First-principles data

- MnPdF6 (space group R-3): r2SCAN+U energy gain of the lowest magnetic state found (collinear or noncollinear) over the trial's own order 0.0 meV per magnetic atom, non-collinear energy gain ΔE at fixed cell and atomic positions 0.5 meV per magnetic atom, noncollinear (NCL) energy gain ΔE vs. the lowest collinear (CL) state 0.0 meV per magnetic atom, energy lowering from the most stable planar or collinear to a non-coplanar spin structure 0.0 meV per magnetic atom, energy of the FM state above the lowest magnetic order (collinear or noncollinear) 1 meV per magnetic atom, net magnetization μ₀M with unconstrained spin directions 0.00 T
- Ba6Ni3Sc2IrO18 (space group R-3m): HSE06 calculated band-gap energy 1.93 eV
- orthorhombic PtAu2MoO6 (space group Cmc21): r2SCAN E_f -0.94 eV atom⁻¹
- rhombohedral W2Fe3Co (space group R-3m): r2SCAN largest local moment 2.53 Bohr magnetons, μ0M 1.39 T, Fermi-level spin polarization magnitude 6 %, lowest energy among non-FM spin configurations, referenced to FM 55 meV per magnetic atom
- trigonal LaSc2N3 (space group P-3m1): r2SCAN magnetization M 0.00 Bohr magnetons per atom
- trigonal CoHfSnO6 (space group P-31c): r2SCAN+U+rVV10 magnetization M 0.00 Bohr magnetons per atom
- tetragonal SiO2 (space group I-42d): r2SCAN volume 14.9 Å³/atom [measured: SiO2 (P3221): volume = 12.54 Å³/atom (diffraction)]
- orthorhombic Li3FeO4 (space group Pmn21): r2SCAN+U volume 10.3 Å³/atom
- Rb7Mn2I11 (space group C2/c): r2SCAN+U calculated band-gap energy 3.46 eV
- V4WO9 (space group P-1): r2SCAN+U volume 12.6 Å³/atom
- monoclinic Rb6As2TeSe3S4 (space group Cm): GW (G0W0 from r2SCAN) calculated band-gap energy 3.46 eV
- rhombohedral K3Cu3P2 (space group R-3m): optB86b-vdW magnetization M 0.00 Bohr magnetons per atom